According to r2SCAN+rVV10, CuInZrTe₄ (P4/nmm, No. 129) has a volume of 25 Å³/atom.
In the lab, CrO2 (P42/mnm) shows a volume of 9.50 Å³/atom (diffraction). According to r2SCAN+U, chromium dioxide (CrO₂) (Pbcn, No. 60) has a volume of 9 Å³/atom.
According to r2SCAN+rVV10, Pd₂S (P2₁2₁2, No. 18) has a volume of 17 Å³/atom.
At the r2SCAN level, LuCoC (P4/nmm, No. 129) shows a volume of 14 Å³/atom.
Measurements on Nb2O5 (C2/m) find a volume of 14.64 Å³/atom (diffraction). At the r2SCAN level, R-Nb2O5 (C2/m) shows a volume of 14 Å³/atom.
According to r2SCAN, ScNi₄P₂ (P4₂/mnm, No. 136) has a volume of 12 Å³/atom.
According to r2SCAN, NiPdAs (P4/nmm) has a volume of 14 Å³/atom.
At the PBEsol level, CoMoN₂ (P6₃/mmc, No. 194) shows a volume of 9 Å³/atom.
According to r2SCAN+rVV10, PtWSe₃ (P2₁, No. 4) has a volume of 22 Å³/atom.
According to r2SCAN+U, InAl2GeO6 (R-3) has a volume of 12 Å³/atom.
At the r2SCAN+rVV10 level, SnGeO₄ (P2₁/c, No. 14) shows a volume of 11 Å³/atom.
At the r2SCAN level, CuC (Immm, No. 71) (no spin) shows a volume of 14 Å³/atom.
According to r2SCAN+rVV10, PtN₂O₇ (Pc, No. 7) has a volume of 13 Å³/atom.
According to r2SCAN, Li₂CoNi₆Ga₃ (I4/mmm, No. 139) has a volume of 11 Å³/atom.
According to r2SCAN, Cr₃CAs (Cmcm, No. 63) (no spin) has a volume of 11 Å³/atom.
According to r2SCAN+U, CaTiO₂ (R-3m, No. 166) has a volume of 12 Å³/atom.
According to PBEsol, NbV₂In (Fm-3m, No. 225) has a volume of 16 Å³/atom.
At the r2SCAN level, Lu₃TlC (Pm-3m, No. 221) shows a volume of 21 Å³/atom.
At the r2SCAN level, ZnMnO₂ (I-42d, No. 122) shows a volume of 12 Å³/atom.
According to r2SCAN, Ga₄Ge₃ (Pm, No. 6) has a volume of 21 Å³/atom.
According to HSE06, BaPdAl₂O₅ (C2, No. 5) has a volume of 15 Å³/atom.
At the r2SCAN+rVV10 level, ScPtGe₂As₅ (C2/m, No. 12) shows a volume of 21 Å³/atom.
At the HSE06+D3 level, ReBr2Cl2 (P2/m) shows a volume of 24 Å³/atom.
At the r2SCAN+U+rVV10 level, Cu₄PtO₅ (P4₂/m, No. 84) shows a volume of 11 Å³/atom.
According to r2SCAN+rVV10, Cu5TeS4 (R-3m) has a volume of 18 Å³/atom.
According to r2SCAN, Ga2Ge (P4/mmm) has a volume of 19 Å³/atom.
At the r2SCAN+rVV10 level, GeWO₅ (P2₁/c, No. 14) shows a volume of 11 Å³/atom.
At the optB86b-vdW level, PdSe₂I₆ (P-1, No. 2) shows a volume of 35 Å³/atom.
At the r2SCAN+rVV10 level, ScMg₃TiSb₄ (P2₁/m, No. 11) shows a volume of 24 Å³/atom.
At the r2SCAN level, Nb₃NiSi₂ (I4/mcm, No. 140) shows a volume of 15 Å³/atom.
As measured, AlN (P63mc) has a volume of 10.43 Å³/atom (diffraction). At the r2SCAN level, aluminum nitride (AlN) (P6₃/mmc, No. 194) shows a volume of 8 Å³/atom.
At the r2SCAN level, Sc2Cr3Ge4 (Pnma) shows a volume of 16 Å³/atom.